Computed values

Formula	Space group	Case	Theory	Remark	Result	measured
Mg3Hg4Se2Te5	R3m	+0.8% uniaxial strain along [0001]	GGA-PBEsol	-	volume 32 Å³/atom	-
Sc3ZrPt2	P4/mmm	-	SOGGA11	-	formation energy -0.8 eV/atom	-
Sc3IrZn2	I4/mmm	I4/mmm order with 56% unlike pairs	PET-OMat-S (machine-learned potential)	-	formation energy -0.6 eV/atom	-
InCrFCl2	P4/mmm	spins 120° spiral	DFT-LDA	-	magnetic moment 0.0 μB/atom	-
Ca2AuZn2Sb3	P6_3/mmc	at 0.5 GPa	GGA-PBEsol	-	density of states within about 0.4 eV of the Fermi level 0.128 states/eV per atom	-
Ba2Pd6GaAs	R-3m	-	AM05	doubtful: the average over energy may be far from the value at the Fermi level itself, and can even change the other way	density of states within about 0.2 eV of the Fermi level 0.312 states/eV per atom	-
Ti3Co2PdSi3	Amm2	-	MS0	-	reflectance at 589 nm 53.84 %; refractive index at 589 nm 3.528; extinction coefficient at 589 nm 3.174; refractive index at 193 nm 2.027; extinction coefficient at 193 nm 2.014	-
KAg2PS4	I-42m	-	DFT-LDA	doubtful: it includes the strain energy of another functional's geometry	formation energy -0.6 eV/atom	-
CaCo3SiGe3O12	R-3	-	LDA+U	-	magnetic moment 0.5 μB/atom	-
Pb2ZrSnO6	Pmm2	-1% biaxial strain in the (001) plane	WC	-	energy relative to the unstrained cell 2.478 meV/atom; mean in-plane stress, positive in tension -2.830 GPa	-
MnCu4Hg5	P4/mmm	+2.4% biaxial strain in the (001) plane	r²SCAN	-	density of states within about 0.2 eV of the Fermi level 0.291 states/eV per atom; spin polarisation near the Fermi level -16.85 %; largest spin moment on one atom 4.153 μB; mean in-plane stress, positive in tension 0.877 GPa	-
Ba2GeS3	C2/c	-	SOGGA	doubtful: it includes the strain energy of another functional's geometry	formation energy -1.4 eV/atom	-
Hf4RuN4	I4/m	-	MACE-MPA-0 (machine-learned potential)	-	elastic constant C11 187.6 GPa; elastic constant C12 180.3 GPa; elastic constant C13 92.30 GPa; elastic constant C33 399.3 GPa; elastic constant C44 89.73 GPa	-
C10H4Cl2N2S	P-1	at 6 GPa	rVV10	-	volume 10 Å³/atom	C10H4Cl2N2S (P-1) at ambient pressure: volume 13.25 Å³/atom (299 K, diffraction)
titanium ditelluride	P6_3mc	-	rev-vdW-DF2	-	volume 27 Å³/atom	TiTe2 (P-3m1): volume 26.76 Å³/atom (diffraction)
CrRu6Sn	P4/mmm	-	PET-OMat-S (machine-learned potential)	-	volume 14 Å³/atom	-
Hf3TiBi2As2	P-6m2	-	vdW-DF-cx	-	density of states within about 0.4 eV of the Fermi level 0.380 states/eV per atom	-
TiPt6Ge6	P6/mmm	-	HSE	doubtful: it includes the strain energy of another functional's geometry	formation energy -0.3 eV/atom	-
CaNbB4	P6/mmm	-	PET-OMat-S (machine-learned potential)	-	bulk modulus 176 GPa	-
MnAgF6	R-3	-	r²SCAN	-	largest spin moment on one atom 2.797 μB	-
Rb2TeO2F4	I4/m	-2.25% uniaxial strain along [100]	GW (G₀W₀@r2SCAN)	-	computed band gap 7.5 eV	-
BiBr3	R-3	-	HSE06+D3	-	computed band gap 3.7 eV	-
alpha-tungsten carbide	-	-3% uniaxial strain along [11-20]	r²SCAN	-	volume 10 Å³/atom	unstrained WC (P-6m2): volume 10.38 Å³/atom (300 K, diffraction)
ScPS2Se2	P1	-	DD-r2SCANH	-	computed smallest direct gap 2.047 eV	-
C8H12Cl4N4O2V2	P-1	at 0.5 GPa	PET-OMat-S+D3(BJ) (machine-learned potential)	-	volume 12 Å³/atom	C8H12Cl4N4O2V2 (P-1) at ambient pressure: volume 13.76 Å³/atom (120 K, diffraction)
praseodymium bromide	Cmcm	-	HSE06+D3(BJ)	-	magnetic moment 0.5 μB/atom	-
Ba2ScBiO6	Fm-3m	-	GGA-PBEsol	-	volume 15 Å³/atom	-
La2MoO6	I-42m	-	evGW0@r2SCAN	-	computed smallest direct gap 6.198 eV	band gap 3.65 eV (powder, absorption edge from reflection spectrum)
Pb2CoTeO6	R-3	+3.6% uniaxial strain along [0001], other dimensions held	GGA-PBEsol	-	magnetic moment 0.3 μB/atom	-
Bi3SbS3	P2_1/m	+2% biaxial strain in the (100) plane	PET-MAD-S 1.6 (machine-learned potential)	-	volume 32 Å³/atom	-
lithium metaplumbate	Cmc2_1	-	GGA-PBEsol	-	formation energy -1.5 eV/atom	-
ZrNb4N5	C2/m	-	PET-OMat-S (machine-learned potential)	-	volume 11 Å³/atom	-